Formula	Symmetry	System	Functional	Result	observed
Au-In-Ga compound AuInGa	R-3m, #166	-	r²SCAN	shear modulus G 18 GPa; tensile modulus 50 GPa	-
Li12Al3Si4	I-43d	-	GGA-PBEsol	bulk modulus K 36 GPa	-
BeGeTeO6	P42nm, #102	-	G0W0 with spin-orbit coupling	computed band gap Eg 4.24 eV	-
tantalum boride Ta16B15	C2, #5	-	r²SCAN	heat of formation -0.80 eV atom⁻¹	-
indium telluride InTe	Fm-3m, #225	-	r²SCAN+rVV10	energy width ΔE of the transparent range above the lowest plasmon resonance 0.09 eV; width of the hyperbolic energy window 0.00 eV; CIELAB chroma 17; L* 73; a* (CIE 1976 L*a*b*) -10; b* -14	-
Rh3IrP4Te4	R3, #146	-	HSE	computed smallest valence-to-conduction band separation at the same k-point 1.72 eV	-
GaGeCN	P3m1, #156	-	r²SCAN	heat of formation -0.12 eV atom⁻¹	-
titanium niobium nitride Ti4NbN5	I4/m, #87	spin-orbit: if heavy	r²SCAN	logarithmic average phonon frequency ω_log 28.1 meV; r2SCAN London penetration depth λL in the clean limit, including any SOC correction 41 nm; r2SCAN superconducting coherence length in the clean limit, including any spin-orbit correction 35 nm; relative spread of the superconducting gap over the Fermi surface (r2SCAN, with any SOC correction) 75 %; λ⟨ω²⟩ (r2SCAN, with any SOC correction) 1100 meV²	-
strontium platinum arsenide Sr4PtAs2	I-42d, #122	temperature: 600, bands: hse06, carriers: electrons, doping: 19	perturbation theory (r²SCAN)	ε∞ used in AMSET 10.0	-
Ta3O	R-3c	-	r²SCAN	net magnetic moment μ 0.00 μ_B/atom	-
ordered PaSb0.5As0.5	R-3m, #166	-	r²SCAN+rVV10	computed band gap Eg 0.00 eV	-
Li2Ti2NiPdIn2	P-4m2, #115	temperature: 300	Boltzmann equation in PET-MAD, on a structure that the potential relaxed and DFT didn't	Tr(κL)/3 at room temperature (BTE, ML interatomic potential) 3.87 W/mK; maximum directional lattice thermal conductivity κ_lat at room temperature (BTE with MLIP force constants) 3.97 W/mK; lattice thermal conductivity along the least conductive direction at room temperature (BTE, machine-learned potential) 3.66 W/mK; anisotropy factor κ_lat(max)/κ_lat(min) at room temperature from the BTE with MLIP force constants 1.09; average isotopically pure lattice thermal conductivity at room temperature (BTE, machine-learning potential) 3.93 W/mK; mean relative phonon linewidth at room temperature (BTE, machine-learning potential) 1.19 %	-
M'-type DyTaO4	-	-	r²SCAN	atomic volume 12.2 A^3/atom	volume = 12.36 Å³/atom (diffraction)
NaPb2IO6	Pa-3, #205	-	r²SCAN	shear modulus G 31 GPa; tensile modulus 78 GPa	-
Ir-Pt compound IrPt2	P4/nmm, #129	-	r²SCAN+rVV10	ρ_calc 21.82 g/cm³; cohesive energy (E_coh) 6.60 eV atom⁻¹; DOS at the Fermi level 1.136 per eV per atom	-
titanium selenide Ti3Se4	P63/m, #176	-	r²SCAN	net magnetic moment μ 0.01 μ_B/atom	-
B2O3	Cmcm, #63	-	r²SCAN	net magnetic moment μ 0.00 μ_B/atom	-
silver magnesium telluride Ag2MgTe2	Fdd2, #43	-	r²SCAN with spin-orbit coupling	valley splitting at the valence band maximum (r2SCAN) 0.000 meV	-
magnesium aluminum oxide Mg5Al6O14	P-1, #2	temperature: 300	r²SCAN	proportion of heat-carrying phonon scattering due to four-phonon interactions in an r2SCAN BTE calculation at room temperature 3.0 %; phonon mean free path at 50% cumulative lattice thermal conductivity at room temperature (BTE, r2SCAN) 68.6 nm	-
lithium niobium boride LiNbB4	P6/mmm, #191	(0001) face	r²SCAN	work function Φ 2.58 eV	-
InGaAl2Sb4	I-4	-	r²SCAN+rVV10	shear modulus G 30 GPa; tensile modulus 76 GPa	-
LiCa5BiS2F10	I4mm	(100) surface	r²SCAN	surface energy per unit area 0.63 J/m2	-
Mo2CH	R-3m, #166	(10-11) face	r²SCAN	work function Φ 4.14 eV	-
zirconium tantalum carbide ZrTaC2	R-3m, #166	-	G0W0 from r²SCAN	τe at 2 eV (G₀W₀) 10.5 fs; mean free path for inelastic scattering of 2 eV electrons at the G0W0 level 7.9 nm; mean free path for inelastic scattering of 5 eV electrons at the G0W0 level 1.3 nm; inelastic lifetime τ of 2 eV holes in the G0W0 approximation 16.9 fs; hole IMFP at 2 eV (G0W0) 12.6 nm	-